Crystal	Symmetry	Case	Method	Result	expt.
ordered MoS₁.₂₅Se₀.₇₅	Pm	-	hybrid DFT (HSE06)	computed band gap 1.16 eV	-
LaPt2Si	R-3m	neutral La vacancy, 32-atom cell	DFT (PBE)	density of states within about 0.4 eV of the Fermi level 0.487 states/eV per atom	-
ordered Cd₀.₂Zn₀.₈S	R3m	(11-20) slab, 3.8-Å-thick slab	DFT (PBEsol)	computed band gap 2.73 eV	Cd0.2Zn0.8S (alloy, F-43m): band gap 3.25 eV (film, 190 nm, optical absorption)
ordered In₀.₂₅Al₀.₂₅Ga₀.₅As₀.₂₅P₀.₂₅Sb₀.₅	Cm	-	hybrid DFT (HSE06)	computed band gap 1.25 eV	-
Zn₃Al₅	P2/m	Mg_Zn center (next to 9 Al and 3 Zn), Mg doping level: 8.33%	DFT (PBEsol)	density of states within about 0.4 eV of the Fermi level 0.334 states/eV per atom	-
Si₅C	I-4m2	-	DFT (PBEsol)	lattice constant a 3.573 Å; lattice constant c 15.42 Å; density 2.572 g/cm³; mean distance to the nearest neighbour 2.162 Å; shortest distance between two atoms other than H 2.038 Å	-
2H-TaS2	P63/mmc	sheet, 3 layers	DFT (LDA)	work function 6.22 eV	TaS2 (P63/mmc): work function 5.6 eV
L21 Ni₂MnIn	-	-	DFT (PBEsol)	magnetic moment 1.02 μB per atom	net moment 1.1 μB/atom